Simulation summary

compound  symmetry  case  experiment  method  remark  volume per atom [Å³ per atom]
RuIr3O8  R-3, rhombohedral  +2% biaxial strain in the (11-20) plane  -  DFT (PBE)  -  10.2
silicon(IV) oxide  Fd-3m, cubic  -  volume = 15.04 Å³/atom (diffraction)  PBEsol+SOC  -  17.1
PbCdO2  P4/nmm, tetragonal  -  -  rev-vdW-DF2  -  17.3
simple cubic arsenic  -  -  As (R-3m): volume = 21.33 Å³/atom (78 K, diffraction)  DFT (PBEsol)  -  19.5
Si5C3Ge2  Imm2, orthorhombic  +2% biaxial strain in the (001) plane  -  PET-OMat-S (machine-learned potential)  -  14.4
21R-SiC  R3m  -0.8% biaxial strain in the (0001) plane  unstrained SiC (P3m1): volume = 10.34 Å³/atom (diffraction)  PET-OMat-S (machine-learned potential)  -  10.3
rock-salt calcium monosulfide  Fm-3m, cubic  at 6 GPa  CaS (Fm-3m) at ambient pressure: volume = 23.03 Å³/atom (diffraction)  PET-MAD-S 1.6 (machine-learned potential)  -  21.3
Ag2CrOF4  Cmc21, orthorhombic  -  -  PBE+U  -  15.2
PbSi5C6  P3m1  -1.2% biaxial strain in the (0001) plane  -  DFT (PBE)  -  11.5
WTi3Si3Ge  Pm, monoclinic  +2.4% biaxial strain in the (001) plane  -  PET-OMat-S (machine-learned potential)  -  15.7
NiAs-type nickel sulphide  -  -  volume = 13.60 Å³/atom (diffraction)  DFT (LDA)  -  12.5
SbTiNbO6  P-1, triclinic  +0.5% biaxial strain in the (001) plane  -  PET-MAD-S 1.6 (machine-learned potential)  -  12.4
Ge2Y2Te5  P-3m1  -1.5% uniaxial strain along [1-100]  -  DFT (LDA)  -  29.1
Ir2P  Fm-3m  -  volume = 14.19 Å³/atom (diffraction)  SevenNet-l3i5 (machine-learned potential)  -  14.6
α-SnCN2H5I3  Amm2, orthorhombic  +3% uniaxial strain along [010]  unstrained SnCN2H5I3 (Amm2): volume = 21.13 Å³/atom (340 K, diffraction)  SevenNet-l3i5 (machine-learned potential)  -  22.2
WTiO4  Pnc2, orthorhombic  -2.4% uniaxial strain along [100]  -  DFT (PBEsol)  -  10.6
SnSi9C2  Cm  -1% uniaxial strain along [010]  -  GFN1-xTB (tight binding)  -  18.2
In3GaSe3S  P3m1, trigonal  +1.2% biaxial strain in the (0001) plane  -  PET-OMAD-S+D3(BJ) (machine-learned potential)  -  26.0
Cd3InGaO6  R3m, rhombohedral  at 10 GPa  -  PET-OMAD-S (machine-learned potential)  -  13.4
GaAl3Sb2As2  Amm2, orthorhombic  -  -  DFT (PBEsol)  -  25.9
La4Y2O9  C2/m, monoclinic  -  -  PET-OMAD-S (machine-learned potential)  doubtful: it relaxed to a cell whose proportions differ from the given one's by over 8%  15.3
hessite (disilver telluride)  -  +0.8% biaxial strain in the (010) plane  unstrained Ag2Te (P21/c): volume = 22.58 Å³/atom (295 K, diffraction)  DFT (PBEsol)  -  21.9
pilsenite (Bi4Te3)  -  -1.5% biaxial strain in the (0001) plane  unstrained Bi4Te3 (R-3m): volume = 34.22 Å³/atom (diffraction)  DFT (PBE)  -  35.6
Ga3AlO6  Cm, monoclinic  at 2 GPa  -  DFT (PBE)  -  10.6